According to SevenNet-l3i5 (machine-learned potential), SmTlSe2 (R-3m) has a volume per atom of 31 Å^3/atom.
According to PBEsol+D3(BJ), Ba2MgO3 (Immm) has a volume per atom of 17 Å^3/atom.
At the optB88-vdW level, SrCa3Cl4Br4 (Cm) shows a volume per atom of 29 Å^3/atom.
According to AFQMC, CaO has a volume per atom of 14 Å^3/atom. When CaO (Fm-3m) is measured, the volume is 13.94 Å³/atom (298 K, diffraction).
At the DFT (r2SCAN) level, InGa4AsN3Sb (Cm) shows a volume per atom of 17 Å^3/atom.
According to PET-OMat-S (machine-learned potential), cubic perovskite BaFeO3 (at 1.5 GPa) has a volume per atom of 13 Å^3/atom. As measured, BaFeO3 (R3m) at ambient pressure has a volume of 13.08 Å³/atom (293 K, diffraction).
According to DFT (r2SCAN), ZnGeAs2 (R3m) has a volume per atom of 23 Å^3/atom. Experiment gives ZnGeAs2 (I-42d) a volume of 22.40 Å³/atom (diffraction).
At the HSEsol level, Ti2CuGe (P4/mmm) shows a volume per atom of 14 Å^3/atom.
According to PBEsol+SOC, CaAg5 (P6/mmm) has a volume per atom of 20 Å^3/atom.
At the DFT (r2SCAN) level, NaIn3As2Te2 (P-4m2) shows a volume per atom of 33 Å^3/atom.
At the MACE-MPA-0 (machine-learned potential) level, CaTaVO6 (Cm) shows a volume per atom of 13 Å^3/atom.
According to DFT (PBEsol), LaLu5Bi2O6 (Cm) has a volume per atom of 18 Å^3/atom.